Compound & Symmetry & System & experimental value & Functional & Remark & Result \\
\hline
omega-Ti & - & - & - & DFT (LDA) & - & N(E) within ~0.4 eV of EF 1.096 states/eV per atom \\
L11 CuNi(112̄0) surface & R3̄m & 3.7 Å film & - & DFT (r2SCAN) & doubtful & work function Φ 4.44 eV \\
CoMoSi & Pnma & - & - & MACE-MPA-0 (machine-learned potential) & - & bulk modulus B 269 GPa \\
ZrHfCN & P3m1 & W atom occupying a Zr lattice site, 25% W & - & DFT-PBE & - & a 3.182 Å; lattice parameter c 5.496 Å; avg. dopant–NN distance (6 neighbors) 2.234 Å; change in cell volume per atom -2.840 % \\
ZrTaIr2Si2 & Pmn21 & neutral Ir vacancy (site 2 of 2), 24-atom cell, from the pure elements & - & DFT (r2SCAN) & - & energy of formation 3.10 eV \\
ZnHg₂SSe₂(010) surface & Cm & 4.2 Å film & - & DFT-PBEsol & - & conduction band minimum below the vacuum level 3.98 eV \\
InAu₂Lu & Fm3̄m & Al atom occupying an In lattice site, 1 in 8 & - & DFT-PBEsol & - & energy of substitution -0.22 eV \\
ScGe2SbSe5 & P3m1 & sheet, 1 layer & - & rev-vdW-DF2 & - & average electron effective mass 0.68 m_e \\
SnGe & F-43m & (110) surface, 6.5 Å film, hydrogen-capped & - & DFT-PBEsol & - & conduction band minimum below the vacuum level 3.68 eV \\
Mo₂W₃Si₁₀ & C2/m & - & - & DFT-PBEsol & - & N(E) within ~0.4 eV of EF 0.126 states/eV per atom \\
Ta₆C₂N & P312 & O atom occupying a C lattice site (site 1 of 2), 1 in 6 & - & DFT (r2SCAN) & - & energy of substitution -1.65 eV \\
NiPdSi₂(100) surface & Pmn2₁ & 5.1 Å film & - & DFT-PBE & - & mean distance to the closest neighbouring atom 2.301 Å; separation of the film's two opposite outermost atomic planes 3.433 Å; shortest interatomic distance 2.247 Å \\
CoAl & R-3m & (11-20) surface, 5.4 Å film & - & DFT-PBEsol & - & N(E) within ~0.2 eV of EF 1.006 states/eV per atom; spin polarisation in the vicinity of the Fermi level -50.25 %; maximum atom-resolved spin moment 1.035 μ_B \\
ZnMgO₂ & P4/mmm & - & ZnMgO2 (alloy, P63mc): band gap = 4.5 eV (film) & PBE+D3 & - & computed bandgap energy 1.48 eV \\
Cd6S3Se2Te & Cm & - & - & HSE06@PBE & - & computed largest energy gap near the Fermi level 1.351 eV; computed E_LUMO − E_HOMO 1.351 eV \\
TiSc₂SiO₇ & Cm & neutral O self-interstitial, 33-atom cell, from the pure elements & - & SevenNet-0 (machine-learned potential) & - & energy of formation 1.08 eV \\
hcp Re & P6₃/mmc & neutral O at an interstitial site, 36-atom cell & - & DFT-PBE & - & largest displacement of a host atom 0.428 Å \\
AlTaO4 & C2/c & (010) surface, 10.0 Å film & - & DFT-PBEsol & - & surface formation energy 1.84 J/m^2 \\
AlBN2 & Pmc21 & (010) surface, 10.0 Å film & - & DFT-PBEsol & - & mean distance to the closest neighbouring atom 1.656 Å; separation of the film's two opposite outermost atomic planes 8.153 Å; shortest interatomic distance 1.560 Å \\
ZnF2 & Pbcn & Cu substituting for Zn, 25% Cu & - & mBJ & - & net spin magnetic moment per cell 1 μ_B; maximum atom-resolved spin moment 0.888 μ_B \\
SiPb & P63mc & (11-20) surface, 6.6 Å film & - & DFT-PBE & doubtful & N(E) within ~0.2 eV of EF 0.450 states/eV per atom \\
MgO(001) surface & - & 6.3 Å film & surface energy = 1.2 J/m² ((001) face, extrapolated to 0 K, cleavage or contact angle) & vdW-DF-cx & - & surface formation energy 1.28 J/m^2 \\
Pb₄S₃Se & R3̄m & P atom occupying a S lattice site (site 2 of 2), 1 in 12 & - & revPBE & doubtful: it includes the strain energy of another functional's geometry & energy of substitution 1.75 eV \\
Bi₂Mg₂Ca(0001) surface & P3̄m1 & 15.2 Å film & - & DFT-PBEsol & - & mean distance to the closest neighbouring atom 2.944 Å; separation of the film's two opposite outermost atomic planes 12.72 Å; shortest interatomic distance 2.810 Å \\
Au₂RbCsSe₂(010) surface & Amm2 & 3.6 Å film & - & DFT-PBE & - & mean distance to the closest neighbouring atom 2.791 Å; separation of the film's two opposite outermost atomic planes 0.000 Å; shortest interatomic distance 2.471 Å \\
PtSSe & P21/m & sheet, 1 layer & - & optB88-vdW & - & computed bandgap energy 1.45 eV \\
Al₃ScN₄ & Cm & - & - & optB88-vdW & doubtful: it includes the strain energy of another functional's geometry & E_form -1.82 eV per atom \\
VScSi₄(110) surface & F222 & 8.3 Å film & - & DFT-PBEsol & - & work function Φ 3.91 eV \\
NiGe(112̄0) surface & R3̄m & 9.8 Å film & - & DFT (LDA) & - & surface formation energy 1.00 J/m^2 \\
PdGe & - & (001)-oriented slab, about 10 Å thick, with Si for the outermost Ge & - & WC & doubtful & N(E) within ~0.2 eV of EF 0.556 states/eV per atom \\
Bi2Sb2S3Te3 & - & Hf substituting for Sb (site 1 of 2) in a sheet, 1 in 4 & - & hybrid DFT (HSE06) & doubtful & net spin magnetic moment per cell 0.000 μ_B; maximum atom-resolved spin moment 0.000 μ_B \\
TiSrLiH₆ & F4̄3m & Zn atom occupying a Li lattice site, 1 in 4 & - & revPBE & - & net spin magnetic moment per cell 5 μ_B; maximum atom-resolved spin moment 0.683 μ_B \\